DFT results

| Compound | Space group | System | Functional | Remark | Result | experiment |
|---|---|---|---|---|---|---|
| rhombohedral Ce2Ir9La | R3m | - | GGA-PBEsol | doubtful: the average over energy may be far from the value at the Fermi level itself, and can even change the other way | D(E) averaged from about 0.4 eV below to about 0.4 eV above EF 1.329 states/eV per atom | - |
| ZrTiSe4 | - | sheet | GGA-PBEsol | - | a 3.599 Å; lattice constant b 6.249 Å; ⟨dNN⟩ 2.574 Å; thickness t measured between outermost atomic centres 3.192 Å; average distance between Se and its 3 nearest neighbours 2.606 Å | - |
| B2 AuMg | - | neutral Mg-site vacancy (V_Mg), 32-atom cell, Au-rich | GGA-PBEsol | - | formation enthalpy 0.74 eV | - |
| α-lanthanum carbide(110) | - | 16.5 Å film | GGA-PBEsol | - | γ_surf 0.64 J/m^2 | - |
| In2AlNP2 | P3m1 | (11-20) surface, 5.8 Å film | LDA | doubtful: it includes the strain energy of another functional's geometry | γ_surf 0.94 J/m^2 | - |
| NiZnInBi | P3m1 | (11-20) surface, 6.4 Å film | GGA-PBEsol | - | ⟨dNN⟩ 2.536 Å; slab thickness d between the centres of the outermost atoms 4.765 Å; minimum atomic pair distance r_min 2.457 Å | - |
| MgSiN2 | P3m1 | - | HSE06 | - | computed Eg 2.75 eV | MgSiN2 (wurtzite-type superstructure, orthorhombic, Pna21): band gap = 5.6 eV (powder, X-ray absorption and emission spectroscopy) |
| orthorhombic MoSi6W2 | C222 | neutral W-on-Mo antisite defect (W_Mo), 36-atom cell | mBJ | - | computed occupied-unoccupied gap 0.022 eV | - |
| C15b Laves phase CaMgNi4 | - | In at the Mg position (In_Mg), 1 in 4 | GGA-PBEsol | - | a 6.915 Å; ⟨dNN⟩ (dopant site, 16-fold coordination) 2.897 Å; ΔV_atom/V_atom 0.397 % | - |
| zabuyelite (dilithium carbonate) | - | neutral Li-site vacancy (V_Li), 36-atom cell | GGA-PBE | - | average outward breathing displacement of the defect's nearest neighbours 0.161 Å; displacement d_max of the most displaced host atom 0.195 Å | - |
| Hf2S6Zr | - | neutral S-site vacancy (V_S) (next to 3 Hf) in a sheet, 27-atom cell, from the pure elements | LDA | doubtful: it includes the strain energy of another functional's geometry | formation enthalpy 3.34 eV | - |
| trigonal SeSn3Te2(10-10) | P-3m1 | 11.4 Å film | GGA-PBEsol | - | γ_surf 0.41 J/m^2 | - |
| tetragonal AuInSn2 | P4/mmm | - | r²SCAN | doubtful | mean Fermi velocity ⟨vF⟩ 9.245 10⁵ m/s | - |
| monoclinic AgAuK4P2 | C2/m | - | PBE+D3(BJ) | doubtful | reciprocal of the direction-averaged inverse hole effective mass 2.053 m_0 | - |
| orthorhombic B2CoFe3(110) | Fmm2 | 5.4 Å film | r²SCAN | - | D(E) averaged from about 0.2 eV below to about 0.2 eV above EF 0.564 states/eV per atom; DOS spin polarization near EF -39.64 %; maximum local spin moment 2.870 Bohr magnetons | - |
| hexagonal C2NZr3(10-10) | P6322 | 4.9 Å film | GGA-PBEsol | - | γ_surf 2.97 J/m^2 | - |
| GeTe | - | (11-20) film, about 8 Å thick, with Sn for the outermost Ge | LDA | - | computed Eg 0.23 eV | - |
| rhombohedral diantimony tritelluride | R-3m | neutral Te-on-Sb antisite defect (Te_Sb), under -1% of biaxial strain in the (0001) plane, 35-atom cell, Sb-rich | revPBE+D3(BJ) | doubtful: it includes the strain energy of another functional's geometry | formation enthalpy 1.04 eV | - |
| HfTiO4 | I41md | - | GGA-PBE | doubtful: the cell and its end members may not have kept one structure | excess enthalpy over a mechanical mixture of P42/mnm TiO2 and P42/mnm HfO2 18.73 meV per atom | - |
| orthorhombic germanium(II) selenide | - | two-dimensional crystal, 2 layers | HSE06@PBE | - | electron affinity 3.32 eV | GeSe (Pnma): electron affinity = 4.27 eV (ionisation energy less the band gap) |
| NaLiAl2Se4 | C2221 | (010) surface, 9.6 Å film | GGA-PBEsol | - | ⟨dNN⟩ 2.474 Å; slab thickness d between the centres of the outermost atoms 9.343 Å; minimum atomic pair distance r_min 2.369 Å | - |
| orthorhombic titanium monosilicide(010) | Cmmm | 8.4 Å film | LDA | - | workfunction 3.89 eV | - |
| Ga3Al3P5As | Pmm2 | Si substituting for P (site 1 of 3), 1 in 10 | GGA-PBE | doubtful | net spin magnetisation per cell 0.436 Bohr magnetons; maximum local spin moment 0.054 Bohr magnetons | - |
| orthorhombic In2STe | Pmn21 | - | PBE0@PBE | - | computed Eg 1.28 eV | - |